DFT results

| Crystal | Space group | Case | Functional | Result | observed |
|---|---|---|---|---|---|
| SrCa$_{2}$Pt$_{8}$Pd | C2/m | Pd$_{\mathrm{Pt}}^{0}$ defect (7-fold site), 36-atom host supercell, chemical potentials taken from the elemental phases | r2SCAN | E$_{f}$ 0.37 eV | - |
| ilmenite-type calcium tin oxide | - | Cu$_{\mathrm{Sn}}$ defect, on 1 of 6 sublattice sites | HSE06 | theoretical width of the largest electronic gap close to E$_{F}$ 2.165 eV; theoretical energy separation between the highest filled and lowest empty states 0.000 eV; total spin moment m$_{s}$ of the cell 1 μB; maximum local spin moment 0.711 μB | undoped CaSnO3 (R-3): band gap 4.4 eV (powder, optical absorption) |
| Ni$_{5}$Cu | P4/mmm | - | PBEsol+SOC | average DOS within approximately ±0.2 eV of the Fermi level 1.481 states/eV per atom; maximum local spin moment 0.649 μB; largest absolute orbital contribution to an atom's magnetic moment 0.046 μB | - |
| Cs$_{2}$KNiF$_{6}$ | Fm$\bar{3}$m | Rb$_{\mathrm{Cs}}$ defect, on 1 of 8 sublattice sites | HSE06 | total spin moment m$_{s}$ of the cell 4 μB; maximum local spin moment 0.907 μB | - |